Computed values

formula & space group & system & method & remark & volume [Å³/atom] & measured \\
\hline
Pt & Fm-3m & - & DFT-PBEsol & - & 15.1 & volume = 15.08 Å³/atom (diffraction) \\
ordered Hf$_{0.25}$Ti$_{0.75}$O$_2$ & Cmmm & ε$_{biax}$ = -1.5% in the (010) plane & CHGNet 0.3.0 (machine-learned potential) & - & 10.9 & - \\
BiS$_2$ & C2/m & -0.8% uniaxial deformation along [100] & DFT-PBEsol & - & 23.1 & - \\
ordered Mg$_{0.5}$Zn$_{0.5}$O & P3m1 & ε$_{biax}$ = +0.8% in the (0001) plane & RPBE & - & 12.9 & - \\
AgSbSe2 & P4/mmm & +0.75% uniaxial strain along [110] & DFT-PBEsol & - & 22.7 & - \\
MgSnN$_2$ & R3m & - & LAK & - & 14.3 & - \\
ordered Ga$_{0.5}$Al$_{0.5}$As & P3m1 & - & DFT (LDA) & - & 22.6 & - \\
Sr$_2$BiTaO$_6$ & Amm2 & ε$_{biax}$ = +2% in the (010) plane & SevenNet-0 (machine-learned potential) & - & 17.9 & - \\
Hf$_3$SnO$_8$ & P2/m & at 3 gigapascals & LAK & - & 12.4 & - \\
rock-salt AgBr & Fm$\bar{3}$m & - & revPBE+D3(BJ) & - & 23.1 & volume = 24.04 Å³/atom (diffraction) \\
InAlO3 & R3m & +1.6% uniaxial strain along [0001] & SevenNet-l3i5+D3(BJ) (machine-learned potential) & - & 11.2 & - \\
B2 CoAl & - & - & DFT-r2SCAN & - & 11.2 & - \\
B1 YAs & - & - & DFT-r2SCAN & - & 24.7 & volume = 24.21 Å³/atom (diffraction) \\
MgZnNI & R3m & at 12 GPa & PBE+D3 & - & 15.0 & - \\
zinc-blende Si$_{0.5}$Ge$_{0.5}$ & - & ε$_{biax}$ = -1.6% in the (110) plane & Tersoff (force field) & - & 20.8 & - \\
InGa$_2$PAs$_2$ & P3m1 & - & DFT-PBE & - & 24.6 & - \\
ordered Ge$_{0.5}$Si$_{2.5}$N$_4$ & I$\bar{4}$ & ε$_{biax}$ = +3% in the (001) plane & DFT-PBE & - & 10.3 & - \\
Ir2Ni2GeSi & P3m1 & - & PET-OMat-S (machine-learned potential) & - & 13.1 & - \\
Mn$_4$CoNi$_5$ & P4/mmm & - & PET-OMat-S (machine-learned potential) & doubtful: it relaxed to a cell whose proportions differ from the given one's by over 8% & 11.9 & - \\
ordered Mg$_{0.5}$Hg$_{0.5}$F$_2$ & Cmmm & ε$_{biax}$ = -1.6% in the (100) plane & DFT-PBE & - & 14.1 & - \\
FePtNi$_2$ & Pmm2 & - & SevenNet-0 (machine-learned potential) & - & 12.3 & - \\
CSi$_2$ & P$\bar{3}$m1 & - & GFN1-xTB (tight binding) & doubtful: it relaxed to a cell whose proportions differ from the given one's by over 8% & 14.5 & - \\
Mn$_3$Se$_2$ & P4mm & - & DFT-PBEsol & - & 15.1 & - \\
ordered Na$_{0.5}$Li$_{0.5}$NbO$_3$ & R3 & - & AM05 & - & 11.5 & - \\
GeSi3O8 & P2/m & - & revPBE & - & 8.7 & - \\
CuHFCl & R3m & -1% biaxial strain in the (0001) plane & DFT (LDA) & - & 15.2 & - \\
GdNi$_9$Ge$_2$ & I4$_1$/amd & - & PBE+U & - & 12.8 & - \\
CuHg$_3$ & Fm$\bar{3}$m & - & DFT-PBEsol & - & 19.3 & - \\
ordered Sn$_{0.25}$Si$_{0.75}$C & Pmm2 & - & rev-vdW-DF2 & - & 14.9 & - \\
BaCo$_2$AsPO$_8$ & R3 & ε$_{biax}$ = -3% in the (0001) plane & PET-OMat-S (machine-learned potential) & - & 12.8 & - \\
InGa2As3 & P3m1 & - & DFT-PBEsol & - & 24.5 & - \\
LiPF6 & R-3 & +1% biaxial strain in the (0001) plane & DFT-PBE & - & 12.1 & - \\